When WCo7 [#225] (with the lattice vectors of WCu7) is calculated with r²SCAN, the DOS near E_F (about ±0.2 eV) is 0.842 states/eV per atom, the degree of spin polarisation around E_F is 14.75 % and the max. atomic spin moment m_s is 2.032 μB. When C6H2Br2N2O [P212121] (at 4 GPa) is calculated with r2SCAN+D3(BJ) (remark: doubtful), the harmonic mean of the directional hole effective masses is 4.709 m0. When HfTa3C4 [#12] is calculated with MACE-MPA-0 (machine-learned potential), the formation energy per atom is -0.78 eV/atom. When Sb4S3 [#166] is calculated with vdW-DF-cx (remark: doubtful: it includes the strain energy of another functional's geometry), the formation energy per atom is -0.22 eV/atom. When VAu5Ag2 [#139] is calculated with HSE, the DOS near E_F (about ±0.2 eV) is 0.260 states/eV per atom, the degree of spin polarisation around E_F is 7.33 % and the max. atomic spin moment m_s is 2.569 μB. When barium metaniobate (BaNb2O6) [#51] ((010) plane strained biaxially by -0.8%) is calculated with GGA-PBEsol, the calculated lowest direct bandgap is 2.425 eV. Experiment gives unstrained BaNb2O6 (C2221) a band gap of 3.77 eV (powder, diffuse reflectance). We ran PET-OMat-S (machine-learned potential) on Y3AlN [#221] and found that its mean atomic volume is 21.8 Å3/atom. We ran GGA-PBEsol on WIr2 [C2/m] and found that its mean atomic volume is 14.5 Å3/atom. We ran MACE-MPA-0 (machine-learned potential) on chalcopyrite-type zinc tin antimonide ((110) plane strained biaxially by -3%) and found that its elastic strain energy is 13.98 meV per atom and its mean in-plane normal stress in the tension-positive convention is -2.297 GPa. We ran GGA-PBEsol on KLaSn2O6 [#121] (remark: doubtful) and found that its harmonic mean of the directional hole effective masses is 1.382 m0. We ran r²SCAN on CoSnF6 [#87] (collinear AFM, moments changing sign from one (001) plane to the next) and found that its mean atomic volume is 15.0 Å3/atom. As measured, CoSnF6 (R-3) has a volume of 13.65 Å³/atom (diffraction). We ran r²SCAN on Hf3FeIr2 [#123] ((001) plane strained biaxially by +1.2%) and found that its degree of spin polarisation around E_F is 15.24 %, its max. atomic spin moment m_s is 1.718 μB, its elastic strain energy is 4.892 meV per atom and its mean in-plane normal stress in the tension-positive convention is 3.225 GPa. When Rh2Ni3 [#71] is calculated with BEEF-vdW (remark: doubtful), the net magnetization is 0.61 μB/atom. When cubic Hf3N4 [I-43d] (-2.4% uniaxial strain along [111]) is calculated with GLLB-SC, the harmonic mean of the directional hole effective masses is 0.618 m0. When Zn2LaBiO6 [#148] is calculated with GGA-PBEsol, the elastic stiffness constant C33 is 176.9 GPa, the elastic stiffness constant C44 is 43.46 GPa, the Voigt-Reuss-Hill Poisson ratio ν_VRH is 0.343, the longitudinal wave velocity of the polycrystalline aggregate is 5.331 km/s, the transverse elastic wave velocity in the polycrystal is 2.604 km/s and the θ_D from the mean sound velocity is 359.9 K. We ran r²SCAN on manganese aluminum (MnAl) [#221] ((110) plane strained biaxially by +1%) and found that its DOS near E_F (about ±0.2 eV) is 0.509 states/eV per atom, its ⟨v_F⟩ is 5.594 10⁵ m/s, its degree of spin polarisation around E_F is -40.41 %, its max. atomic spin moment m_s is 3.367 μB, its elastic strain energy is 2.280 meV per atom and its mean in-plane normal stress in the tension-positive convention is 2.377 GPa. In the lab, unstrained MnAl (τ, P4/mmm) shows an ordered moment of 1.94 μB (for Mn).